Ti2NbAl9 in Fmmm / BEEF-vdW / volume: 15.9 Å³ per atom
Pd5InAs in P4/mmm / rVV10 / volume: 17.1 Å³ per atom
silver hafnium tungsten oxide Ag$_{2}$HfWO$_{6}$ in R$\bar{3}$ / DFT (PBEsol) / volume: 12.1 Å³ per atom
ordered In$_{0.2}$Ga$_{0.8}$P$_{0.4}$As$_{0.6}$ in R3m / r2SCAN meta-GGA / volume: 22.8 Å³ per atom
BaIr in R-3m / r2SCAN+D3(BJ) / volume: 35.4 Å³ per atom
ordered W$_{0.25}$Mo$_{0.75}$S$_{0.25}$Se$_{1.75}$ in P3m1, at 6 GPa / GFN1-xTB (tight binding) / volume: 17.7 Å³ per atom
Mg-Ti-Ru-Ir compound MgTiRuIr in F$\bar{4}$3m, -2% biaxial strain in the (111) plane / HSE06 hybrid DFT / volume: 14.1 Å³ per atom
β-Ga$_{2}$O$_{3}$ / rVV10 / volume: 11.1 Å³ per atom [measured: volume 10.44 Å³/atom (273 K, diffraction)]
Pt-Ni-Cu-Al compound PtNiCuAl$_{3}$ in P3m1, +1.2% uniaxial strain along [1-100] / r2SCAN meta-GGA / volume: 13.1 Å³ per atom
ordered In$_{0.25}$Al$_{0.75}$P$_{0.75}$Sb$_{0.25}$ in Pmm2 / r2SCAN+rVV10 / volume: 23.6 Å³ per atom
InGa3P3As in Amm2 / MACE-MPA-0+D3(BJ) (machine-learned potential) / volume: 22.3 Å³ per atom
Ca-Pd-Ga compound CaPd$_{2}$Ga$_{3}$ in P6/mmm / DFT (PBEsol) / volume: 17.4 Å³ per atom
MnAl in Pm-3m / SevenNet-0 (machine-learned potential) / volume: 12.8 Å³ per atom
Rh-In compound RhIn$_{2}$ in Cmc2$_{1}$, -3% uniaxial strain along [001] / r2SCAN meta-GGA / volume: 22.0 Å³ per atom
calcium magnesium niobium boride CaMgNb$_{2}$B$_{8}$ in Immm / r2SCAN+SOC / volume: 10.0 Å³ per atom
monoclinic Ba$_{2}$BiTaO$_{6}$, +2% uniaxial strain along [001] / BEEF-vdW / volume: 16.4 Å³ per atom